In experiments on MnAl (τ, P4/mmm), the ordered moment is 1.94 μB (for Mn).
Task: estimate the r²SCAN+SOC result for manganese aluminum (Pm-3m).
Answer: mean density of states in a window of roughly ±0.2 eV centred on EF 0.511 states/eV per atom, maximum site-projected spin moment 3.276 μB and largest single-atom μ_orb (magnitude) 0.013 μB

Q: What does HSE06 give for ordered In0.6Al0.4P (R-3m)?
A: The mean density of states in a window of roughly ±0.2 eV centred on EF is 0.348 states/eV per atom.

Q: What does rMGGAC give for HfRu2Cu (P4/mmm) (at 12 GPa) (remark: doubtful: the run may have ended in a false, metastable or unconverged electronic or spin state)?
A: The mean density of states in a window of roughly ±0.2 eV centred on EF is 0.967 states/eV per atom and the mean Fermi velocity ⟨vF⟩ is 3.858 10⁵ m/s.

Q: What does PBEsol give for Mn3Fe3Co2Ni2 (P4mm) (-1.5% biaxial strain in the (001) plane) (remark: doubtful)?
A: The mean density of states in a window of roughly ±0.2 eV centred on EF is 1.370 states/eV per atom, the spin polarisation in the vicinity of the Fermi level is 15.21 %, the maximum site-projected spin moment is 2.186 μB, the strain energy is 3.828 meV/atom and the average in-plane stress (tensile positive) is -4.554 GPa.

Task: estimate the r2SCAN result for Ba2Cu2PAs (P-6m2) (+3% biaxial strain in the (10-10) plane).
Answer: mean density of states in a window of roughly ±0.2 eV centred on EF 0.129 states/eV per atom and average in-plane stress (tensile positive) 3.319 GPa

Q: What does PBEsol give for LaNiO3 (Pm-3m)?
A: The mean density of states in a window of roughly ±0.2 eV centred on EF is 0.303 states/eV per atom and the structural energy difference relative to the R-3c form is 17.24 meV/atom.

Task: estimate the HSE06+D3(BJ) result for HfTaSnSe6 (Cm) (at 1.5 GPa).
Answer: mean density of states in a window of roughly ±0.2 eV centred on EF 0.155 states/eV per atom

Task: estimate the WC result for alpha-CTa2 (P-3m1) (at 7.5 GPa).
Answer: mean density of states in a window of roughly ±0.2 eV centred on EF 0.237 states/eV per atom and mean Fermi velocity ⟨vF⟩ 4.434 10⁵ m/s

Task: estimate the PBEsol result for MnCoPd2Ni2 (P2/m) (+1.5% uniaxial strain along [010], other dimensions held).
Answer: mean density of states in a window of roughly ±0.2 eV centred on EF 1.106 states/eV per atom, spin polarisation in the vicinity of the Fermi level -29.53 %, maximum site-projected spin moment 3.294 μB, strain energy 2.417 meV/atom and uniaxial stress (+ tensile, − compressive) 4.249 GPa

Q: What does PBEsol give for Cu2AsCl (P3m1) (at 3 GPa)?
A: The mean density of states in a window of roughly ±0.2 eV centred on EF is 0.357 states/eV per atom and the mean Fermi velocity ⟨vF⟩ is 5.174 10⁵ m/s.

Q: What does r2SCAN give for La4As2SbBi (P2/m) (-2.4% uniaxial strain along [100])?
A: The mean density of states in a window of roughly ±0.2 eV centred on EF is 0.089 states/eV per atom, the strain energy is 4.635 meV/atom and the uniaxial stress (+ tensile, − compressive) is -1.815 GPa.

When unstrained Co0.75Mn0.25 (alloy, Fm-3m) is measured, the ordered moment is 0.6 μB (for Co, average moment).
Q: What does r2SCAN give for MnCo3 (P63/mmc) (+1% biaxial strain in the (0001) plane)?
A: The mean density of states in a window of roughly ±0.2 eV centred on EF is 0.919 states/eV per atom, the spin polarisation in the vicinity of the Fermi level is -68.89 % and the maximum site-projected spin moment is 3.517 μB.

Task: estimate the LDA result for Ti2GaN (R-3m).
Answer: mean density of states in a window of roughly ±0.2 eV centred on EF 0.413 states/eV per atom and mean Fermi velocity ⟨vF⟩ 3.191 10⁵ m/s

Q: What does PBEsol give for ScRh5Sb (P4/mmm)?
A: The mean density of states in a window of roughly ±0.2 eV centred on EF is 1.098 states/eV per atom.

Q: What does HSE06 give for Mg2ZnAl (P63/mmc)?
A: The mean density of states in a window of roughly ±0.2 eV centred on EF is 0.263 states/eV per atom.

Experimentally, unstrained Ni0.5Pt0.5 (alloy, Fm-3m) has an ordered moment of 0.28 μB (for Ni, magnetic diffuse neutron scattering).
Q: What does BLYP give for NiPt (Amm2) (+1% uniaxial strain along [001])?
A: The mean density of states in a window of roughly ±0.2 eV centred on EF is 1.661 states/eV per atom, the spin polarisation in the vicinity of the Fermi level is -72.52 % and the maximum site-projected spin moment is 0.813 μB.

Q: What does r2SCAN give for Ti4CoGa3 (Pmm2) (on the lattice of Zr4CoGa3)?
A: The mean density of states in a window of roughly ±0.2 eV centred on EF is 0.962 states/eV per atom.

Measurements on unstrained Fe3Ge (Pm-3m) find an ordered moment of 2.2 μB (for Fe, magnetization and Mossbauer spectroscopy).
Q: What does PBEsol give for Fe3Ge (Pm-3m) (+3% biaxial strain in the (001) plane, other dimensions held)?
A: The mean density of states in a window of roughly ±0.2 eV centred on EF is 0.838 states/eV per atom, the mean Fermi velocity ⟨vF⟩ is 2.445 10⁵ m/s, the spin polarisation in the vicinity of the Fermi level is -52.49 %, the maximum site-projected spin moment is 2.243 μB, the strain energy is 26.10 meV/atom and the average in-plane stress (tensile positive) is 11.19 GPa.

Q: What does TM give for AlAg3 (Pm-3m)?
A: The mean density of states in a window of roughly ±0.2 eV centred on EF is 0.295 states/eV per atom and the mean Fermi velocity ⟨vF⟩ is 11.85 10⁵ m/s.

Task: estimate the LAK result for Ta2NbVC3 (Cm) (on the lattice of Ta2HfVC3).
Answer: mean density of states in a window of roughly ±0.2 eV centred on EF 0.423 states/eV per atom

Task: estimate the HSE12 result for Ta2Nb2Ru5 (Immm).
Answer: mean density of states in a window of roughly ±0.2 eV centred on EF 0.550 states/eV per atom

Task: estimate the LDA result for tungsten monocarbide (P4/nmm) (+1.5% biaxial strain in the (100) plane).
Answer: mean density of states in a window of roughly ±0.2 eV centred on EF 0.488 states/eV per atom and mean Fermi velocity ⟨vF⟩ 7.035 10⁵ m/s

Q: What does PBEsol give for Mo3Ru4Zn (R-3m)?
A: The mean density of states in a window of roughly ±0.2 eV centred on EF is 1.072 states/eV per atom.

Task: estimate the PBEsol result for Ti2Ir2Co2CdGa (P-4m2).
Answer: mean density of states in a window of roughly ±0.2 eV centred on EF 0.396 states/eV per atom, Voigt–Reuss–Hill shear modulus 81.60 GPa, Hill-averaged Young's modulus 217.3 GPa, elastic tensor component C11 300.4 GPa, elastic tensor component C12 148.8 GPa and elastic tensor component C13 192.3 GPa